Simulation summary

Zn2SSe (P-4m2) by GW (G0W0@PBE) -> calculated smallest direct gap 2.531 eV
zinc-blende GeC (F-43m), +1% biaxial strain in the (001) plane by GW (G0W0@PBE) -> calculated smallest direct gap 3.963 eV
monoclinic Bi1 Ge2 Sb1 Se4 Te1 (#8) by LAK -> calculated smallest direct gap 0.332 eV
ScGaAl2N4 (Pm) by GW (G0W0@PBEsol) -> calculated smallest direct gap 4.456 eV
trigonal magnesium cadmium zinc oxide (Mg2CdZn3O6) (#156), -2.4% isotropic strain within the (11-20) plane by HSE03 -> calculated smallest direct gap 2.895 eV
Sc3Ga3WO12 (R3), on the lattice of In3Ga3WO12 by DFT-HSE06 -> calculated smallest direct gap 4.694 eV
cassiterite (SnO2) by DFT (LDA) -> calculated smallest direct gap 1.134 eV [observed: band gap 3.5 eV (approximate)]
rhombohedral Ag3 F8 H4 Li1 (#166), external pressure of 6 GPa by PBE0@PBE -> calculated smallest direct gap 4.616 eV
AlB2N3 (Cm), +2.4% biaxial strain in the (001) plane, other dimensions held by HSE06@PBE -> calculated smallest direct gap 4.637 eV
orthorhombic scandium indium aluminum nitride (Sc2In2AlN5) (#44) by DFT-PBEsol -> calculated smallest direct gap 1.467 eV
trigonal ordered Ge0.875Si0.125 (#156), uniaxial [11-20] strain of -2.25% by DFT-r2SCAN -> calculated smallest direct gap 0.358 eV
ordered GaSe0.5S0.5, free-standing 2D crystal, isotropic in-plane strain of +4.5% by HSE06@PBE -> calculated smallest direct gap 2.277 eV
orthorhombic Cl2 K5 P1 S4 (#38) by PBE0@PBE -> calculated smallest direct gap 4.752 eV
WMo2S6 (Cm), +0.75% uniaxial strain along [010] by HSE06@PBE -> calculated smallest direct gap 1.786 eV
monoclinic Hf1 Pt1 S2 Se2 (#10) by B3LYP -> calculated smallest direct gap 1.939 eV
trigonal ordered Sc0.5Al0.5N (#156) by GW (G0W0@PBE) -> calculated smallest direct gap 4.328 eV
cubic In2Ge2O7 by DFT-PBEsol -> calculated smallest direct gap 1.381 eV [observed: In2Ge2O7 (C2/m): band gap 4.43 eV]
trigonal Ge2 Sb1 Sc1 Te5 (#156) by DFT (LDA) -> calculated smallest direct gap 0.454 eV
monoclinic indium gallium nitride (InGa5N6) (#8) by PBE0@PBE -> calculated smallest direct gap 3.095 eV
MgZnO2 (P3m1), -1.5% biaxial strain in the (0001) plane by HSE06@PBE -> calculated smallest direct gap 3.600 eV [observed: MgZnO2 (alloy, P63mc): band gap 4.5 eV (film)]
tetragonal ordered Ba0.5Sr0.5O (#123), external pressure of 12 GPa by HSE06@PBE -> calculated smallest direct gap 3.255 eV
chalcopyrite MgSiP2 (#122), -1.5% isotropic strain within the (001) plane by HSE06@PBE -> calculated smallest direct gap 2.182 eV [observed: unstrained MgSiP2 (chalcopyrite, I-42d): band gap 2.03 eV (298 K, pseudodirect, E perpendicular to c, photoconductivity)]
hexagonal indium aluminum oxide (InAlO3) (#194) by GW (G0W0@PBE) -> calculated smallest direct gap 4.433 eV
Bi1 Sb1 Se3, free-standing 2D crystal by DFT-PBE -> calculated smallest direct gap 1.080 eV
hexagonal InGaO3 by DFT-PBE -> calculated smallest direct gap 1.792 eV [observed: InGaO3 (β-Ga2O3 type, C2/m): band gap 3.3 eV (approximate)]
orthorhombic ordered Al0.5In0.5N (#65), in the unit cell of ScInN2 by LAK -> calculated smallest direct gap 1.779 eV [observed: Al0.5In0.5N (alloy, wurtzite, P63mc): optical gap 2.56 eV (film, sputtered on sapphire, degenerate n-type 10^20-10^21 cm-3, Burstein-Moss shifted)]
cubic LaAlO3 (#221), +2% biaxial strain in (001), no Poisson relaxation by TASK -> calculated smallest direct gap 4.770 eV [observed: unstrained LaAlO3 (perovskite, R-3c): band gap 5.6 eV]
trigonal C2 Si1 Ti1 (#156) by r²SCAN0 -> calculated smallest direct gap 3.197 eV
cubic Al1 Ge2 O6 Ta1 (#225), external pressure of 4 GPa by PBE0@PBE -> calculated smallest direct gap 3.796 eV
wurtzite BP by HSE06@PBE -> calculated smallest direct gap 3.595 eV [observed: BP (F-43m): smallest direct gap 4.25 eV (film, photo- and electroreflectance)]
SnSi2O6 (C222) by DFT (LDA) -> calculated smallest direct gap 3.293 eV
monoclinic strontium scandium tantalum oxide (Sr2ScTaO6) (#12) by DFT-PBEsol -> calculated smallest direct gap 3.376 eV